DFT results

GGA-PBE predicts that Ni$_{2}$Ge$_{3}$ (P$\bar{3}$m1, No. 164) has an enthalpy of formation of -0.08 eV per atom.

DFT-LDA predicts that Ga$_{2}$NAs (P3m1, No. 156) (on the lattice of Ga2NP) has a density of states within about 0.2 eV of the Fermi energy of 0.119 states/eV per atom.

SevenNet-l3i5+D3(BJ) (machine-learned potential) predicts that WSTe (P6$_{3}$mc, No. 186) (P3m1 order with 40% unlike pairs) has an E$_{rel}$ (reference: P$\bar{3}$m1 ordering, 10% unlike pairs) of -8.156 meV per atom.

GGA-PBEsol predicts that ordered Ga$_{1.5}$Al$_{0.5}$O$_{3}$ (Cm, No. 8) (-0.75% biaxial strain in the (010) plane) has a longest center-to-vertex distance in the Al coordination polyhedron of 1.801 Å and a perpendicular strain ε$_{⊥}$ along the (010) normal of 0.448 %.

DFT-LDA gives beta-tin nitride a mean atomic volume of 15.9 Å^3/atom.

r²SCAN gives CuIn$_{4}$ (I4/mmm, No. 139) (+3% uniaxial strain along [100]) a density of states within about 0.2 eV of the Fermi energy of 0.379 states/eV per atom.

optB88-vdW predicts that a two-dimensional crystal of ZrSnS$_{2}$Se$_{2}$ (+2% uniaxial strain along a shortest lattice vector) has an ionization potential of 6.19 eV.

When BaSnO3 (Pm-3m) is measured, the electron mass is 0.4 m_e (film, 298 K, from thermopower versus carrier density, La-doped, thermopower modulation). GGA-PBE predicts that BaSnO$_{3}$ (barium stannate) (Imma, No. 74) has an effective mass of electrons of 0.13 mₑ.

Measurements on PdCu3 (Pm-3m) find a = 3.7 Å (L1_2 (AuCu3 type), composition approximate). GGA-PBEsol predicts that L12 PdCu$_{3}$ (Pm$\bar{3}$m, No. 221) has a calculated density of 10.11 g cm⁻³, a mean distance to the closest neighbouring atom of 2.584 Å, a cell length a of 3.654 Å and a mean distance between the copper site and the 12 closest atoms of 2.584 Å.

GGA-PBEsol predicts that ordered Hf$_{0.25}$Zr$_{0.75}$O$_{2}$ (Pm, No. 6) has a hole eff. mass (directional harmonic avg.) of 2.272 mₑ.

GGA-PBEsol gives La$_{2}$PtO$_{4}$ (Fmmm, No. 69) (on the lattice of La2NiO4) (remark: doubtful) a density of states within about 0.4 eV of the Fermi energy of 0.209 states/eV per atom.

GGA-PBEsol predicts that ordered Cs$_{0.5}$K$_{0.5}$Cl (Cmcm, No. 63) (on the lattice of CsAgCl2) has a lowest optical-branch frequency at the BZ center (negative for an imaginary mode) of -26.37 cm⁻¹, a mean clamped-ion dielectric constant of 2.830 and a directionally averaged long-wavelength refractive index of 1.682.

PET-OMAD-S (machine-learned potential) gives σ-Ta$_{2}$Al (P4$_{2}$/mnm, No. 136) (at 5 GPa) a mean atomic volume of 16.2 Å^3/atom.

r²SCAN+D3(BJ) gives CuScAsCl (R3m, No. 160) a net spin moment of 0.15 μB per atom.

As measured, NaAlSiO4 (nepheline, P63) has a formation enthalpy of -2105.4 kJ/mol, or -3.1174 eV/atom (298 K). DFT-LDA gives NaAlSiO$_{4}$ (P6$_{3}$, No. 173) (remark: doubtful: it includes the strain energy of another functional's geometry) an enthalpy of formation of -2.96 eV per atom.

In experiments on La (Fm-3m), the band gap is 0 eV (a metal, no gap). WC gives hexagonal close-packed lanthanum a calculated band gap of 0.00 eV.